Calculated properties

[r2SCAN] rhombohedral RbCd₂BO₃BrCl (R3, No. 146): formation energy = -1.84 eV per atom
[PBEsol] SrHfPdAs2 (I-4m2): lowest optical-branch frequency at the BZ center (negative for an imaginary mode) = 70.13 cm⁻¹
[vdW-DF3-opt1] rhombohedral TlBiTe₂ (R3m, No. 160): volume = 34.7 Å^3/atom
[PET-OMAD-S+D3(BJ) (machine-learned potential)] monoclinic Li₄HCl₂Br (P2/m, No. 10): formation energy = -1.48 eV per atom
[B1WC] trigonal ordered Rb₀.₅K₀.₅AgTe (P3̄m1, No. 164): volume = 32.1 Å^3/atom
[HSE12s] TaIr (Cmmm), on the lattice of VIr (remark: without LO-TO splitting): highest Γ-point phonon frequency = 285 cm⁻¹
[PBEsol] SbP3 (R3): volume = 21.5 Å^3/atom
[MACE-MPA-0 (machine-learned potential)] NiAs-type BeTe: formation energy = 0.08 eV per atom
[PBEsol] cubic ZnSc₂Au (Fm3̄m, No. 225): theoretical VBM–CBM gap = 0.00 eV
[PBEsol] Ag2CuAl6 (P-3m1): volume = 17.4 Å^3/atom
[LDA] orthorhombic ordered Ba₀.₅Ca₀.₅ZnGe (Imm2, No. 44): DOS within ~0.4 eV of EF = 0.276 states/eV per atom, formation energy referenced to the P63/mmc phases of BaZnGe and CaZnGe = 39.08 meV per atom
[PBEsol] Ni3In2Te2 (R-3m): volume = 18.5 Å^3/atom
[PBEsol] orthorhombic FeAu₅ (Cmmm, No. 65) (remark: without LO-TO splitting): highest Γ-point phonon frequency = 169 cm⁻¹
[vdW-DF-C09] cubic CaLaPdCu (F4̄3m, No. 216): volume = 22.0 Å^3/atom
[MACE-MPA-0 (machine-learned potential)] CaScLi2Ga2 (P-3m1): c44 = 18.49 GPa, Poisson's ratio (Voigt–Reuss–Hill average) = 0.251, polycrystalline longitudinal sound velocity = 4.522 km s⁻¹, transverse wave speed cT in a polycrystalline solid = 2.607 km s⁻¹, Debye temperature (elastic) = 312.2 K
[rVV10] rhombohedral Sn₂HfSiO₆ (R3, No. 146), -1% biaxial strain in the (0001) plane: theoretical direct band gap = 3.131 eV
[HSE06] monoclinic ordered WSi₀.₅Ge₀.₅ (P2/m, No. 10): lowest optical-branch frequency at the BZ center (negative for an imaginary mode) = -123.4 cm⁻¹
[r2SCAN] rhombohedral ordered Hg₀.₂Zn₀.₈S₀.₈Se₀.₂ (R3m, No. 160): theoretical VBM–CBM gap = 0.65 eV
[LDA] hexagonal CdZn₂O₃ (P6₃mc, No. 186): theoretical direct band gap = 0.166 eV
[HSE06] orthorhombic Co₄GaAl₂Sn (Pmmm, No. 47): DOS within ~0.4 eV of EF = 0.330 states/eV per atom, spin polarization near the Fermi level = -17.52 %, largest local magnetic moment (spin contribution) = 1.155 μ_B
[r2SCAN+D3(BJ)] rhombohedral CaSc₂ZrO₆ (R3, No. 146): lowest optical-branch frequency at the BZ center (negative for an imaginary mode) = 179.1 cm⁻¹, average high-frequency dielectric constant = 4.178, long-wavelength index of refraction (isotropic average) = 2.044, birefringence (ne − no) = -0.068
[r2SCAN] tetragonal CuMn₂InTe₄ (I4̄2m, No. 121): formation energy = -0.48 eV per atom
[PET-OMAD-S (machine-learned potential)] hexagonal ScHfTi₄ (P6̄, No. 174): Debye temperature (elastic) = 330.0 K
[PBEsol] tetragonal Ti₄IrCu₃ (P4mm, No. 99): DOS within ~0.2 eV of EF = 0.704 states/eV per atom, G_VRH = 62.70 GPa, Young's modulus (Voigt–Reuss–Hill average) = 166.5 GPa, c11 = 268.4 GPa, c12 = 78.00 GPa, c13 = 138.8 GPa
[HSE06] rhombohedral ordered BaS₀.₅Te₀.₅ (R3m, No. 160): theoretical VBM–CBM gap = 3.08 eV
[PET-OMat-S (machine-learned potential)] triclinic Mg₂ZnCd₃Se₆ (P1, No. 1): volume = 27.8 Å^3/atom
[revPBE0] hexagonal ordered Mg₀.₇₅Hg₀.₂₅O (P6̄m2, No. 187): volume = 13.2 Å^3/atom
[PBEsol] hexagonal MgLaCu₂ (P6₃/mmc, No. 194): formation energy = -0.14 eV per atom
[PET-OMAD-S (machine-learned potential)] orthorhombic CsYHgSe₃ (Cmcm, No. 63): isotropic average of the lattice thermal conductivity tensor at room temperature = 0.754 W m⁻¹ K⁻¹, κl,avg (300 K, no isotope scattering) = 0.757 W m⁻¹ K⁻¹
[PBEsol] SrPt2GaAl (I-4m2): resistivity ρ at 300 K = 12.0 μΩ·cm
[HSE06] β-HfMo₂O₈, -1% biaxial strain in the (001) plane: lattice constant a = 11.22 Å, lattice parameter b = 7.934 Å, lattice parameter c = 7.455 Å, ρ = 5.856 g cm⁻³, average nearest-neighbor distance = 1.814 Å, smallest first-neighbour distance of hafnium = 2.101 Å; vs experimental value: HfMo2O8 (C2/c): a = 11.414, b = 7.91, c = 7.439 Å (powder X-ray diffraction, on the paper's own axes)
[GFN1-xTB (tight binding)] cubic Cu₇P (Fm3̄m, No. 225): volume = 13.7 Å^3/atom